| formula | symmetry | system | lab value | theory | remark | result |
|---|---|---|---|---|---|---|
| Pd15P2 | R-3 | - | volume = 14.65 Å³/atom (diffraction) | rev-vdW-DF2 | - | volume 15 Å³ per atom |
| dehydrated amorphous SiO$_2$ surface exposing strained silicon atoms and bearing 1.4 free OH groups per square nanometer | - | O atom (in C4H10O3P; bonded to P, and to Si of the surface) of reacted BuPO3H2 (split into C4H10O3P (on Si) and H (on O)), 0.69 nm⁻² coverage | - | r2SCAN on r2SCAN+rVV10 geometries | one small patch, and a learned potential made the glass; the surface is metastable, as it has a lower form; other products may be lower | Bader charge of O (ground state) -1.59 e; Bader charge of O (with the core hole, counting its charge) -0.91 e; adsorbate's gain of Bader electrons with the core hole (which overstates the charge transfer) 0.14 |
| clean molybdenum (110) surface | - | reaction Hf(MeCp)2Me(OMe) → Hf(MeCp)2Me* + OMe* (Hf(MeCp)2Me(OMe) = methoxo(methyl)bis(methylcyclopentadienyl)hafnium), in-plane cell area 1.12 nm², pressure of the gas 10 Pa | - | transition-state theory on rev-vdW-DF2//r2SCAN+rVV10 | this method missed its lab check on sticking probabilities; a higher saddle may lie on the way; crowded by its periodic images; the adsorbed molecule has a nearly broken bond | Arrhenius activation energy of the reaction from the adsorbed state (250 °C) 0.62 eV; log10 of the rate constant of the reaction from the adsorbed state in s⁻¹ (250 °C) 6.5; log10 of the forward rate per site in s⁻¹, ignoring the reverse reaction (250 °C) 4.1 |
| clean amorphous InGaZnO$_4$ surface | - | Cl atom (bonded to Ti, and to Ga of the surface) of intact adsorbed TiCl4, 0.86 nm⁻² coverage | - | HSE06 ΔSCF on r2SCAN+rVV10 geometries | not checked against measurements; one small patch, and a learned potential made the glass | core-level Cl 2p3/2 binding-energy shift (relative to Cl bonded to Ti in gaseous TiCl4) -1.25 eV |
| NH$_2$/H-terminated Si(100)-(2×1) (one of each per dimer, all NH$_2$ on the same side of the dimer row) | - | band of the Si-H stretch of SiH bonded to three Si (4 modes per cell), computational cell 1.2 nm² in area | - | rev-vdW-DF2 | not checked against measurements | infrared intensity (per cell, field normal to the surface) 86 km/mol |
| HfO2 | - | recoiling O atom, monoclinic baddeleyite structure, axes a < b < c, β = 99°, bonded to 4 Hf, 192-atom cell at 0 K, kicked along [0.17 -1 0.28], 30° from pointing at a bonded neighbour, on a line that passes 1.1 Å from the Hf atom 1.9 Å ahead, one trajectory after a recoil of 35.7 eV | - | r2SCAN molecular dynamics | - | potential energy over the perfect crystal's (at 315.08 fs) 17.52 eV; potential energy over the perfect crystal's (at 468.82 fs) 13.61 eV |
| reaction of the OH⁻ anion with ZrF$_3$–OZr(OH)$_3$ (model compound for ZrO$_2$) that cleaves the Zr–O linkage in water | - | 1 M etchant, +3 explicit H2O, hydrolytic cleavage | - | ωB97M-V/C-PCM//B3LYP-D4 | this method missed its lab check; includes the metal's uptake of water; the metal may hold too few waters; forms with a further bridge, which can be much lower, were left out | Gibbs energy of the reactant complex relative to the separated reactants (25 °C) -191.1 kJ/mol; Gibbs energy of the transition state relative to the separated reactants (Zr-O breaks, 25 °C) -119.0 kJ/mol; Gibbs energy of the product complex relative to the separated reactants (25 °C) -179.9 kJ/mol |
| amorphous Si3N4 with 4.3 NH2 and 4.3 NH per nm² | - | reaction N-H* + Mo(NMe2)4 → N-Mo(NMe2)3* + HNMe2 (Mo(NMe2)4 = tetrakis(dimethylamido)molybdenum), 1.16 nm² cell | - | HSE06-D3(BJ)//r2SCAN+rVV10 | r2SCAN+rVV10 missed its lab check on barriers; its edge-sharing tetrahedra may be unusually reactive; one patch of a glass that a learned potential made; the adsorbed and transition states count from slightly different forms of the surface; the slab has a lower form | activation barrier (from the adsorbed state) 0.79 eV |
| NHN/Ru(0001) | - | - | - | rev-vdW-DF2 | this method missed its lab check | formation energy (against NH3(g) and H2(g)) 1.10 eV |
| the gas-phase oxidative addition Ni(CO)3 + SiH2Cl2 → NiH(SiHCl2)(CO)3 | - | - | - | collision-limit rate theory on ωB97M-V//ωB97X-D3(BJ) | this method missed its lab check on rates; no saddle was found, and the real rate may be far lower; may be far slower at low pressure; the bond is only partly broken in the product | log10 of an upper bound on the rate constant in cm³ molecule⁻¹ s⁻¹ (100 °C, high-pressure limit) -10.9; log10 of an upper bound on the rate constant in cm³ molecule⁻¹ s⁻¹ (200 °C, high-pressure limit) -11.5; log10 of an upper bound on the rate constant in cm³ molecule⁻¹ s⁻¹ (300 °C, high-pressure limit) -11.9; log10 of an upper bound on the rate constant in cm³ molecule⁻¹ s⁻¹ (400 °C, high-pressure limit) -12.2 |
| bilayer of MoSSe (S-Mo-Se from the bottom) on WSe2 with its upper layer shifted 7/12 of the cell's long diagonal from AbA AbA stacking | - | sites lettered from the bottom, anions in capitals, strained to a common lattice, AbA BcB is at 1/3 | - | r2SCAN+rVV10 | not checked against measurements | energy relative to AbA BcB stacking 14.20 meV per unit cell; interlayer spacing between the facing atomic planes 3.235 Å; electrostatic potential step (vacuum above minus below) 655.4 mV |
| a single Ir adatom on W(100) | - | - | - | r2SCAN+rVV10 | the slab's magnetism may be an artefact | distance to the nearest W atom (at the easiest hop's saddle) 2.38 Å; height above the clean surface's outermost atom (at the easiest hop's saddle) 1.94 Å; Bader charge (at the easiest hop's saddle) -0.85 e; magnitude of its Hirshfeld spin moment (at the easiest hop's saddle) 0.01 μB |
| adatom on Rh(111) | - | reaction Rh* + 2 HCl(g) + 2 PMe3(g) → RhCl2(PMe3)2(g) + H2(g) at the added Rh atom (originally bonded to 3 Rh), periodic surface cell, 1.55 nm² in area | - | r2SCAN+rVV10 | not checked against measurements; r2SCAN+rVV10's magnetism here may be an artefact | overall reaction energy per atom removed -3.35 eV |
| wurtzite ZnO | - | substitutional Co on the Zn site (Co$_{\mathrm{Zn}}$), growth conditions chosen to minimise the dopant's formation energy, chemical potentials of 0 eV (Co) and -0.85 eV (Zn) referenced to the elements | - | r2SCAN with HSE06 band edges | not checked against measurements | formation energy with Fermi level at valence band top (charge +1) -1.25 eV; formation energy with Fermi level at valence band top (charge 0) 0.19 eV; formation energy with Fermi level in mid gap 0.03 eV |
| single He atom on a freestanding h-BN monolayer with one N vacancy | - | TS for traversing the defect, its two faces distinct once relaxed, one named upper by convention | - | r2SCAN+rVV10 | - | deformation energy of the sheet 1.07 eV; net spin moment 1 μB |
| gas-phase reaction BH2(vinyl) → BH3 + C2H2 | - | - | - | PBE0-D3(BJ)//ωB97M-V | not checked against measurements; the saddle lies below the separated products | activation enthalpy at 298 K (one step) 167.1 kJ/mol |